DFT results

DFT (PBE) run on PdBi (space group Cmcm) finished: volume = 22 Å³/atom [experimental value: PdBi (P63/mmc): volume = 22.04 Å³/atom (diffraction)]
r2SCAN meta-GGA run on H4RhSr2 (space group I4/mmm, tetragonal) finished: volume = 15 Å³/atom
r2SCAN meta-GGA run on Co2LuSi2 (space group I4/mmm, tetragonal) finished: volume = 14 Å³/atom
r²SCAN+rVV10 run on Li2TiBr6 (space group P-31m) finished: volume = 25 Å³/atom
r2SCAN meta-GGA run on GaGe4Si3 (space group P-43m, cubic), NM calculation finished: volume = 22 Å³/atom
r2SCAN meta-GGA run on NNa5Te (space group P4/mmm, tetragonal) finished: volume = 28 Å³/atom
r2SCAN meta-GGA run on GdKS4 (space group P4/nbm, tetragonal) finished: volume = 24 Å³/atom
r²SCAN+rVV10 run on BaBiLi (space group Pnma, orthorhombic) finished: volume = 32 Å³/atom
DFT (PBEsol) run on H8Rh3 (space group Pm-3m, cubic) finished: volume = 7 Å³/atom
DFT (PBE) run on Li5AlB2 (space group P3m1) finished: volume = 15 Å³/atom
r²SCAN+rVV10 run on scandium difluoride (ScF2) (space group P-3m1, trigonal) finished: volume = 13 Å³/atom
r2SCAN meta-GGA run on HgPbP2 (space group I-42d) finished: volume = 27 Å³/atom
r2SCAN meta-GGA run on B4CaRu (space group Cmmm, orthorhombic) finished: volume = 10 Å³/atom
r2SCAN meta-GGA run on GaPtSi (space group F-43m, cubic) finished: volume = 17 Å³/atom
r²SCAN+rVV10 run on gallium oxybromide (GaOBr) (space group Pmmn, orthorhombic) finished: volume = 18 Å³/atom
r2SCAN meta-GGA run on BeCuP2Sc (space group P3m1, trigonal) finished: volume = 15 Å³/atom